First-principles data

Formula  Space group  Case  experiment  Method  Average volume per atom [A^3/atom]
tetragonal Co9PtNi2  #123  -  -  PBEsol  10.8
tetragonal InTlSe2  #140  -0.75% biaxial strain in the (001) plane  unstrained InTlSe2 (I4/mcm): volume 27.77 Å³/atom (diffraction)  LDA  24.5